| crystal | space group | experiment | method | mean atomic volume [Å^3/atom] |
|---|---|---|---|---|
| Ti2V3Cu | R-3m | - | PET-OMAD-S (machine-learned potential) | 14 |
| K4In3GaS8 | P1 | - | PBEsol | 27 |
| Ga2Te4Se | C2/m | - | PET-OMAD-S+D3(BJ) (machine-learned potential) | 27 |
| TiGa2 | I4_1/amd | - | PET-MAD-S 1.6 (machine-learned potential) | 15 |
| ZrMn6AlIn4Sn | P-6m2 | - | r2SCAN | 19 |
| V2Al3 | C2/m | - | PET-MAD-S 1.6 (machine-learned potential) | 14 |
| Y2Fe2Ga | P2/m | - | PBEsol | 19 |
| La4Ti2Zn2Bi3AsO4 | Fmm2 | - | r2SCAN | 22 |
| MnB | Cmcm | MnB (Pnma): volume = 8.58 Å³/atom (diffraction) | PET-OMat-S (machine-learned potential) | 8 |
| Sc3RhCo2 | P4/mmm | - | MACE-MPA-0 (machine-learned potential) | 16 |
| HfTa5W6 | Immm | - | PET-OMat-S (machine-learned potential) | 17 |
| PbClI | P4/nmm | - | HSE06 | 31 |
| Zr5NbB5 | C2/m | - | MACE-MPA-0 (machine-learned potential) | 15 |
| Mg2InCuAl3Ge2 | Amm2 | - | PBEsol+D3(BJ) | 17 |
| VNi7 | Amm2 | - | HSE06 | 11 |
| Ag4AuSnBi2 | P-4m2 | - | PBEsol | 21 |